| Crystal | Symmetry | System | Method | Remark | Result | measured |
|---|---|---|---|---|---|---|
| orthorhombic InN$_3$Y$_2$ | Immm | - | PBEsol | doubtful | harmonic mean of the directional hole effective masses 0.556 m0 | - |
| Rb4Ca3CdCl12 | Im-3m | -0.75% uniaxial strain along [001] | LDA | doubtful | harmonic mean of the directional hole effective masses 1.473 m0 | - |
| BrIn$_2$Sb | - | 2D sheet | vdW-DF-C09 | doubtful | harmonic mean of the directional hole effective masses 0.672 m0 | - |
| SrAu2O4 | I41/a | - | PBE | doubtful | harmonic mean of the directional hole effective masses 2.545 m0 | - |
| orthorhombic ordered Hf$_{0.5}$Zr$_{0.25}$Ti$_{0.25}$O$_2$ | C222 | - | PBEsol | doubtful | harmonic mean of the directional hole effective masses 2.997 m0 | - |
| monoclinic ordered Ge$_{0.2}$Si$_{0.8}$C | Cm | - | r2SCAN | - | harmonic mean of the directional hole effective masses 0.450 m0 | - |
| tetragonal ordered W$_{0.5}$Mo$_{0.5}$O$_3$ | P4cc | - | PBEsol | doubtful | harmonic mean of the directional hole effective masses 1.925 m0 | - |
| tetragonal Hf$_2$O$_8$ScTa | I$\bar{4}$ | biaxially strained by +3% in the (001) plane, cell otherwise fixed | PBEsol | doubtful | harmonic mean of the directional hole effective masses 1.766 m0 | - |
| trigonal InN$_6$Sc$_2$Y$_3$ | P3m1 | - | RPBE | - | harmonic mean of the directional hole effective masses 0.445 m0 | - |
| layered Li$_2$MnO$_3$ | - | under biaxial strain of +3% in the (001) plane | vdW-DF | - | harmonic mean of the directional hole effective masses 2.877 m0; maximum atom-resolved spin moment 2.626 μ_B | unstrained Li2MnO3 (C2/m): ordered moment = 2.296 μB (single crystal, for Mn, 10 K, single-crystal neutron diffraction) |
| CdGa2O4 | R3m | +1.5% shear strain between [1-100] and [0001] | PBEsol | doubtful | harmonic mean of the directional hole effective masses 2.250 m0 | - |
| tetragonal Ba$_2$O$_6$SnZr | P4/mmm | - | PBEsol | doubtful | harmonic mean of the directional hole effective masses 1.311 m0 | - |
| rhombohedral lithium indium oxide | R$\bar{3}$m | - | PBE+D3 | doubtful | harmonic mean of the directional hole effective masses 1.164 m0 | - |
| monoclinic ordered Ge$_{0.1875}$Si$_{0.8125}$ | Cm | -1% axial strain in the [100] direction | GFN1-xTB (tight binding) | - | harmonic mean of the directional hole effective masses 0.265 m0; strain energy 0.949 meV per atom; uniaxial normal stress (compression negative) -1.351 GPa | - |
| tetragonal lead tetrafluoride | I4/mmm | under an applied pressure of 2 GPa | r²SCAN+D3(BJ) | doubtful | harmonic mean of the directional hole effective masses 3.390 m0 | - |
| MgSc2GeO6 | P21/c | at 10 GPa | PBEsol | - | harmonic mean of the directional hole effective masses 1.225 m0 | - |
| monoclinic zirconium germanate | P2$_1$/c | - | PBE+U | - | harmonic mean of the directional hole effective masses 1.875 m0 | - |
| tetragonal ordered BaHf$_{0.5}$Zr$_{0.5}$O$_3$ | P4/mmm | - | revPBE | doubtful | harmonic mean of the directional hole effective masses 1.206 m0 | - |
| germanium selenide | - | 2D sheet, uniaxial ε = +2.4% along the shortest lattice translation | WC | doubtful | harmonic mean of the directional hole effective masses 0.090 m0 | - |
| rocksalt strontium telluride | Fm$\bar{3}$m | - | r2SCAN | - | harmonic mean of the directional hole effective masses 0.383 m0 | - |
| paraelectric antimony sulfoiodide | - | - | rev-vdW-DF2 | doubtful | harmonic mean of the directional hole effective masses 0.542 m0 | - |
| hexagonal tungsten dioxide | P6$_3$/mmc | - | rVV10 | - | harmonic mean of the directional hole effective masses 0.444 m0; G$_H$ 60.98 GPa; Young's modulus (Voigt–Reuss–Hill average) 154.8 GPa; elastic modulus C$_{11}$ 503.4 GPa; elastic modulus C$_{12}$ 168.5 GPa | - |
| trigonal MnS$_5$Zn$_4$ | P3m1 | under biaxial strain of -2.4% in the (11$\bar{2}$0) plane | PBEsol | doubtful: the gap is so narrow that the bands may be inverted | harmonic mean of the directional hole effective masses 0.681 m0 | - |
| tetragonal strontium magnesium tungstate | I4/m | biaxially strained by -3% in the (001) plane, cell otherwise fixed | revPBE+SOC | doubtful | harmonic mean of the directional hole effective masses 2.222 m0 | - |
| cubic Al$_6$Mg$_4$O$_{12}$S | I$\bar{4}$3m | - | PBE | doubtful | harmonic mean of the directional hole effective masses 3.175 m0 | - |
| orthorhombic N$_2$OTi$_2$ | Cmc2$_1$ | under +1.2% shear between [100] and [001] | PBE | doubtful | harmonic mean of the directional hole effective masses 1.849 m0 | - |
| orthorhombic CdLi$_2$O$_4$Si | C222$_1$ | +1% axial strain in the [001] direction | PBE | doubtful | harmonic mean of the directional hole effective masses 3.211 m0 | - |
| monoclinic lead tellurite | P2$_1$/m | -2% axial strain in the [010] direction | r2SCAN | doubtful | harmonic mean of the directional hole effective masses 1.546 m0 | - |
| Ge2AlTaO6 | P4/mmm | - | PBE | doubtful | harmonic mean of the directional hole effective masses 1.792 m0 | - |
| Cu2S | P43212 | - | r²SCAN+D3(BJ)-ATM | - | harmonic mean of the directional hole effective masses 0.998 m0 | Cu2S (chalcocite, P21/c): hole mass = 1.5 m_e (approximate) |
| orthorhombic magnesium silicon nitride | Pna2$_1$ | under biaxial strain of +3% in the (010) plane | GLLB-SC | - | harmonic mean of the directional hole effective masses 1.656 m0 | - |
| Y4Sb2S3 | P-43m | - | r2SCAN | doubtful: the gap is so narrow that the bands may be inverted | harmonic mean of the directional hole effective masses 0.140 m0 | - |